Simulation summary

- Cs2TlSbBr6 in Fm-3m: PET-OMAD-S (machine-learned potential) mean atomic volume 40 Å^3/atom
- SnTiS3Se in P3m1, biaxially strained by +2.4% in the (0001) plane: r²SCAN+rVV10 mean atomic volume 23 Å^3/atom
- D022 GaMn3, [100] axis strained uniaxially by +1%: DFT-PBEsol mean atomic volume 12 Å^3/atom
- wurtzite InAs in P63mc: PET-OMAD-S (machine-learned potential) mean atomic volume 28 Å^3/atom; vs experiment: InAs (F-43m): volume 27.79 Å³/atom (diffraction)
- zinc blende ZnS in F-43m: PET-OMat-S (machine-learned potential) mean atomic volume 20 Å^3/atom; vs experiment: volume 19.09 Å³/atom (diffraction)
- PdSi in P2_13: DFT (LDA) mean atomic volume 14 Å^3/atom; vs experiment: PdSi (Pnma): volume 14.65 Å³/atom (diffraction)
- Cd4S3Se in P3m1: DFT (LDA) mean atomic volume 25 Å^3/atom
- MoHfO5 in C2: DFT-PBEsol mean atomic volume 12 Å^3/atom
- TiCrC2 in R-3m: DFT-PBE (remark: doubtful) mean atomic volume 9 Å^3/atom
- α-GaPO4: PET-OMAD-S (machine-learned potential) mean atomic volume 13 Å^3/atom; vs experiment: volume 12.60 Å³/atom (173 K, diffraction)
- ordered WS0.5Se1.5 in P2/m, biaxially strained by +2% in the (001) plane: optB88-vdW mean atomic volume 21 Å^3/atom
- Ge3Si5 in Cm: PET-OMat-S (machine-learned potential) mean atomic volume 22 Å^3/atom